Q: What does r2SCAN meta-GGA give for ordered NbSe$_{0.5}$S$_{0.5}$ (No. 25) (superlattice period 3 + 3)?
A: The calculated band gap is 0.00 eV.

Q: What does HSE06 hybrid DFT give for CoNi$_{3}$Se$_{2}$S$_{2}$ (No. 35) (superlattice period 1 + 1) (remark: doubtful)?
A: The calculated band gap is 0.00 eV.

Task: estimate the HSE06 hybrid DFT result for ordered Pd$_{2}$Te$_{0.5}$S$_{0.5}$ (No. 187) (superlattice period 1 + 1).
Answer: calculated band gap 0.00 eV

Q: What does DFT-LDA give for ordered HgGeSe$_{0.5}$S$_{0.5}$ (No. 25) (superlattice period 1 + 1)?
A: The calculated band gap is 0.00 eV.

Q: What does HSE06 hybrid DFT give for ordered Hf$_{0.5}$Zr$_{0.5}$NiGe$_{2}$ (No. 99)?
A: The calculated band gap is 0.00 eV.

Task: estimate the EV93 result for ordered RuSi$_{0.5}$Ge$_{0.5}$ (No. 166) (superlattice period 2 + 2).
Answer: calculated band gap 0.00 eV
Experiment gives RuSi0.5Ge0.5 (alloy, P213) a band gap of 0.2 eV (electrical transport).

Task: estimate the RS-DDH result for K2TaNbO6 (R3m) (1 + 1 superlattice).
Answer: calculated band gap 3.82 eV
Measurements on KTa0.5Nb0.5O3 (alloy) find a band gap of 3.6 eV.

Task: estimate the HISS result for La$_{2}$VWN$_{4}$ (No. 123) (superlattice period 1 + 1).
Answer: calculated band gap 0.00 eV

Q: What does WC give for RbScSe$_{2}$ (No. 160)?
A: The calculated band gap is 1.42 eV.

Q: What does SCAN+rVV10 give for LaYTa$_{2}$O$_{8}$ (No. 8) (superlattice period 1 + 1)?
A: The calculated band gap is 3.87 eV.

Task: estimate the WC result for ordered PtSn$_{0.5}$Ge$_{0.5}$O (No. 7) (superlattice period 1 + 1).
Answer: calculated band gap 0.59 eV

Task: estimate the DFT-LDA result for FeCo$_{2}$Ir$_{2}$ZnGa$_{2}$ (No. 123) (superlattice period 2 + 2).
Answer: calculated band gap 0.00 eV